Calculated properties

## hcp Lu
PBE results
density of states within about 0.2 eV of the Fermi level: 1.737 states/eV per atom
mean Fermi velocity: 2.945 10⁵ m/s

## SnGeSeTe in R3m
PBEsol results
lattice constant a: 4.176 Å
lattice constant c: 20.82 Å

## HfZrN2 in P-6m2, (11-20) surface, 9.4 Å film
PBE results
work function: 3.80 eV

## NbWSe4 in P-6m2, As substituting for Se (next to 3 Nb), 1 in 16
vdW-DF2 results
remark: doubtful: it includes the strain energy of another functional's geometry
substitution energy: 1.60 eV

## KO3Cl phase II in R3m
GW (G₀W₀@PBE) results
calculated band gap: 8.52 eV
measured: KO3Cl (P21/m): band gap 8.0 eV (reflection and photoemission yield spectra)

## lead selenide (PbSe), (001)-oriented film, about 9 Å thick, with Mg for the outermost Pb
HSE06@PBE results
ionization energy: 5.29 eV

## scandium indium nitride (Sc3In2N5) in C2/m, Ca dopant on a Sc site (Ca_Sc) (site 1 of 2), 1 in 9
PET-OMat-S (machine-learned potential) results
substitution energy: 2.41 eV

## intermetallic PtAgCuZn, (110)-oriented film, about 9 Å thick (on the ordered crystal's own axes), with Au for the outermost Ag
PBEsol results
work function: 5.07 eV